Computed values

| formula | symmetry | system | functional | remark | result | measured |
|---|---|---|---|---|---|---|
| Ru2TaWO8 | Imm2 | - | r2SCAN | - | enthalpy of formation -1.99 eV/atom | - |
| barium tetrafluorostannate | #129 | - | r2SCAN | - | magnetic moment per atom 0.00 μB per atom | - |
| W5Re2C7 | C2 | - | r2SCAN | - | volume per atom 10.3 Å³ per atom | - |
| Li12Cu10Te11 | #5 | - | r²SCAN+rVV10 | - | enthalpy of formation -0.64 eV/atom | - |
| BaPtBi | F-43m | (310) surface | r²SCAN+rVV10 | perhaps lowered by a distortion | E_surf 0.35 J m-2 | - |
| Sr2GeSe2S2 | #40 | - | r²SCAN+rVV10 | - | volume per atom 26.7 Å³ per atom | - |
| LaCu3Al2Ta2O12 | #201 | - | r2SCAN | - | K_0 221 GPa | - |
| Mg3Pt17Ga4 (116) | #139 | - | r2SCAN | - | E_vac − E_F 4.87 eV | - |
| Zn7BeTeSe7 | R3m | - | r2SCAN | - | calculated bandgap energy 1.78 eV | - |
| perovskite PrVO3 (21-1) | - | - | r²SCAN+U | - | ΔE_ads(H2O) at a metal/metalloid cation site -1.60 eV; ΔE_ads(CO) at a metal/metalloid cation site -0.91 eV; cation-site adsorption energy of CO relative to that of H2O 0.70 eV | - |
| Mg2SbI | I-42d | - | HSE06 | - | HSE06 hole complexity factor 2.7; m_h* in the lightest direction (HSE06) 2.49 m_e; maximum effective mass of holes over all directions with the HSE06 hybrid functional 2.83 m_e; min[E_VB1(k) − E_VB2(k)] for the top two valence bands near the VBM (HSE06) 0.00 eV; assured N_v*K* for holes (HSE06) 2.6; assured HSE06 hole DOS effective mass 3.77 m_e | - |
| MgNiGa2(BO3)4 | #2 | - | r2SCAN | - | volume per atom 8.6 Å³ per atom | - |
| ScSbSe3 | #15 | - | DD-RSH-CAM with spin-orbit coupling | - | calculated bandgap energy 1.49 eV | - |
| TlIrS2 | #166 | - | HSE06 | - | calculated bandgap energy 0.47 eV | - |
| CuMgBeAlS4 | #82 | - | r2SCAN | - | K_0 81 GPa | - |
| Cu(O2)2 (101) | #58 | - | r²SCAN+U+rVV10 | - | E_surf 0.58 J m-2 | - |
| SrCu2O2 | #141 | neutral vacant Cu site, Cu-rich limit | r2SCAN | - | E_form 0.95 eV | - |
| LiSrNi | #189 | - | r2SCAN | - | enthalpy of formation 0.18 eV/atom | - |
| CsSc5Hf2Te12 | #147 | - | r²SCAN+rVV10 | - | modulus of elasticity in shear 14 GPa; Young's modulus E 35 GPa | - |
| BaCdAlF7 | #13 | - | r²SCAN+rVV10 | - | enthalpy of formation -3.64 eV/atom | - |
| Ba4As2Se | #122 | - | r2SCAN | - | volume per atom 35.5 Å³ per atom | - |
| Sb2Te | #166 | - | r²SCAN+rVV10 | - | magnetic moment per atom 0.00 μB per atom | - |
| PbF3 | #31 | - | HSE06+D3 | - | enthalpy of formation -2.13 eV/atom | - |
| dimorphite (tetraarsenic trisulfide) | #62 | - | r²SCAN+rVV10 | - | mass density 3.55 g/cm3; energy relative to competing phases 16 meV atom⁻¹; E_coh 3.19 eV/atom | density 3.58 g/cm³ (dimorphite (II), natural mineral) |
| ZnAl3GeN5 | #8 | - | r2SCAN | - | modulus of elasticity in shear 119 GPa; Young's modulus E 298 GPa | - |
| V13O16 | #121 | - | r²SCAN+U | - | enthalpy of formation -2.33 eV/atom | - |
| GeTe | P-31c | - | optB86b-vdW | - | volume per atom 29.7 Å³ per atom | GeTe (Fm-3m): volume 26.81 Å³/atom (diffraction) |
| CdNiPd3O8 | #166 | - | r²SCAN+U | - | enthalpy of formation -0.79 eV/atom | - |
| Sr7Ru12O36(O2)2 | #1 | - | r2SCAN | - | mass density 4.95 g/cm3; energy relative to competing phases 24 meV atom⁻¹; E_coh 5.04 eV/atom | - |
| LaNiSi | #109 | - | r2SCAN | - | volume per atom 20.4 Å³ per atom | - |
| SrCdHf2O6 | #137 | - | r2SCAN | - | modulus of elasticity in shear 96 GPa; Young's modulus E 246 GPa | - |
| Y10Pt5Bi | #41 | - | r2SCAN | - | K_0 71 GPa | - |